First-principles data

DFT-r2SCAN predicts that Ca2HfO4 [Pbam] (species: H2O) has an energy given off on taking up H2O of 1.16 eV per molecule and a mass that the first step takes up as H2O of 5.6 %.

r²SCAN+rVV10 predicts that a (011) slab of orthorhombic Sr3Ni2Ga9 [Immm] (another cut, no spin) has a surface energy of 0.91 J/m2.

DFT-r2SCAN predicts that La2Sc2O [P4/mmm] has a net moment of 0.00 μB/atom.

the study of adsorption in HSE06+D4 (starting from r²SCAN+rVV10's structures) gives a (20-1) slab of monoclinic Sb2AsS2 [C2/m] an adsorption energy of CO by HSE06+D4 of -0.21 eV.

rev-vdW-DF2 gives the (100) surface of ScTeSe4 [C2/m] a surface energy of 0.19 J/m2.

HSE06, as a correction to r²SCAN+rVV10 gives a (100) slab of perovskite PrCrO3 (remark: 4f levels left out) an ionisation energy by HSE06 of 6.44 eV and an electron affinity by HSE06 of 2.03 eV.

DFT-r2SCAN gives a (210) slab of orthorhombic YPdAl a surface energy of 1.31 J/m2.

DFT-HSE06 gives trigonal ZrTeSe [P3m1] an energy of formation of -1.31 eV/atom.

DFT-r2SCAN predicts that monoclinic AgRhTe4 [P2/m] has a volume of 27.1 Å³/atom.

r²SCAN+rVV10 predicts that monoclinic In3Te2S2 [C2/m] has an elongation of the equilibrium shape of 1.15, a flatness of the equilibrium shape of 1.05, a share of the equilibrium shape on its main form of face of 22 %, a mean surface energy of the equilibrium shape of 0.349 J/m², a formation energy of a 5 nm particle of -0.446 eV per atom and a sphericity of the equilibrium shape of 0.92.

DFT-r2SCAN predicts that alpha-Al2O3 [R-3c] has a volume of 8.5 Å³/atom. In the lab, Al2O3 (R-3c) shows a volume of 8.50 Å³/atom (diffraction).

DFT-r2SCAN predicts that a (010) slab of orthorhombic TaSbO4 [Pnna] has an ionization energy of 5.62 eV.

DFT-r2SCAN predicts that monoclinic HfTi3N [C2/m] has a density of 7.08 g/cm³, an energy above competing phases of 134 meV/atom, a cohesive energy of 5.80 eV/atom and a states at Fermi level of 0.93 per eV per atom.

DFT-PBEsol predicts that a (110) slab of tetragonal Zr4TaAl3 [I4/mcm] has a work function of 4.13 eV.

DFT-HSE06 predicts that monoclinic Sn4Se3S [Pm] has a calculated least direct gap of 1.49 eV, a calculated band gap with spin-orbit coupling of 1.09 eV, a density of 5.67 g/cm³ and an energy above competing phases of 4 meV/atom. Experiment gives Sn4Se3S (alloy, Pnma) a band gap of 0.94 eV (300 K) and a band gap of 0.99 eV (77 K).

DFT-r2SCAN predicts that a (201) slab of tetragonal Ti2MoGe2 [P4/mbm] has a surface energy of 1.91 J/m2.

DFT-r2SCAN predicts that the (111) surface of Li2Ba2HfS5 [C2/m] has a surface energy of 0.52 J/m2.

DFT-PBEsol gives tetragonal La16MnPd31B32C16 [I-42m] a net moment of 0.00 μB/atom.

RPBE predicts that a (10-11) slab of rhombohedral Er2Cu11Ga6 [R-3m] has an adsorption energy of H by RPBE of -0.30 eV, an adsorption energy of S by RPBE of -1.68 eV and an adsorption energy of H less that of S by RPBE of 1.38 eV.

DFT-r2SCAN predicts that a (110) slab of monoclinic ZrSi2O6 [C2/c] has an adsorption energy of H2O on a metal or metalloid ion of -1.25 eV, an adsorption energy of NH3 on a metal or metalloid ion of -1.25 eV and an adsorption energy of H2O on a metal or metalloid ion less that of NH3 of 0.00 eV.

DFT-r2SCAN predicts that orthorhombic Ta2NbRu3 [Pmma] has a volume of 15.7 Å³/atom.

DFT-r2SCAN predicts that a (211) slab of AuCu3-type ScGa3 has a surface energy of 1.05 J/m2.

DFT-r2SCAN predicts that orthorhombic Ba3ZnO4 [Pnma] has a shear modulus of 20 GPa and a Young's modulus of 55 GPa.

HSEsol gives tetragonal Tl24MgZn7Cl40 [I-4m2] an energy of formation of -1.17 eV/atom.

DFT-r2SCAN predicts that a (100) slab of tetragonal Sc2SiS [I41/amd] has a work function of 4.08 eV.

DFT-r2SCAN gives the (100) surface of Sc16Co24NiIr7 [C2/m] a surface energy of 2.09 J/m2.

DFT-r2SCAN gives triclinic ReSi7O16 [P1] (remark: the magnetic order is undecided) a net moment of 0.04 μB/atom.

r²SCAN+rVV10 gives a (211) slab of orthorhombic NbSi [Pnma] a work function of 4.25 eV.

DFT-r2SCAN predicts that reidite (ZrSiO4) has a net moment of 0.00 μB/atom.

DFT-r2SCAN predicts that pyrochlore Hg2Nb2O7 has a net moment of 0.00 μB/atom.

r²SCAN+rVV10 gives tetragonal Rh2NbGa [I4/mmm] an energy of formation of -0.69 eV/atom.

r²SCAN+rVV10 predicts that nickel at an interstitial site in rhombohedral CuGeAsTe [R3m] has a change of the cell's net moment with one Ni atom added of 0.00 μB.